- TlHgCl3 [Pnma]: rVV10 heat of formation -0.94 eV/atom
- ferberite (FeWO4): r²SCAN+D3 (remark: D3 may have made this false) site-resolved spin magnetic moment of Fe 3.37 Bohr magnetons [experiment: ordered moment 4.75 μB (for Fe, at 30 K, by neutron diffraction, on a powder)]
- zero-dimensional perovskite Cs4PbBr6 [R-3c]: BLYP highest Γ-point phonon frequency including LO-TO splitting 112 cm⁻¹
- wolframite InTaO4 [P2/c]: LAK incompressibility 187 GPa [experiment: bulk modulus 179 GPa (powder, X-ray diffraction under pressure)]
- AuCu3-type LaPd3: DFT-HSE06 lattice parameter along the a axis 4.199 angstrom [experiment: a = 4.234 Å (diffraction)]
- Ba2SmInSe5 [Cmc2_1]: r²SCAN+D3 lattice parameter along the a axis 4.300 angstrom, b-axis lattice constant 18.922 angstrom, lattice constant c 13.339 angstrom [experiment: a = 4.287, b = 18.805, c = 13.25 Å (153 K, diffraction, on the paper's own axes)]
- orthorhombic VIr: vdW-DF-cx lattice parameter along the a axis 5.768 angstrom, b-axis lattice constant 6.686 angstrom, lattice constant c 2.786 angstrom [experiment: a = 5.791, b = 6.756, c = 2.796 Å (diffraction, on the paper's own axes)]
- Sn2P2Se6 [P2_1/c]: DFT-r2SCAN (remark: it relaxed far from the starting structure) heat of formation -0.29 eV/atom
- cubic perovskite KMgF3: r²SCANh optical dielectric constant 2.00 [experiment: electronic permittivity 1.85 (single crystal, infrared reflectivity at room temperature)]
- demicheleite-(I) (BiSI) [Pnma]: RPBE (remark: it relaxed far from the starting structure) computed smallest valence-to-conduction band separation at the same k-point 2.23 eV [experiment: smallest direct gap 1.63 eV (room-temperature photoluminescence peak)]
- fluorite UO2: r²SCANh heat of formation -3.89 eV/atom [experiment: formation enthalpy -259.2 kcal/mol (fluorite, 298 K)]
- Cu3CdTi4O12 [Im-3]: HSEsol computed energy gap 3.15 eV
- Bi3O4Cl [C2/c]: B3LYP volume 20.5 A^3/atom [experiment: volume 18.66 Å³/atom (293 K, diffraction)]
- rock-salt CoO [Fm-3m]: PBE+U highest Γ-point phonon frequency including LO-TO splitting 520 cm⁻¹ [experiment: zone-centre LO phonon 552 cm⁻¹ (rock-salt, 298 K, IR reflectance)]
- chalcopyrite CuGaSe2: r²SCAN+D4 volume 21.5 A^3/atom [experiment: volume 21.76 Å³/atom (293 K, diffraction)]
- Tm2ZnS4 [Pnma]: SCAN volume 22.8 A^3/atom [experiment: volume 23.21 Å³/atom (diffraction)]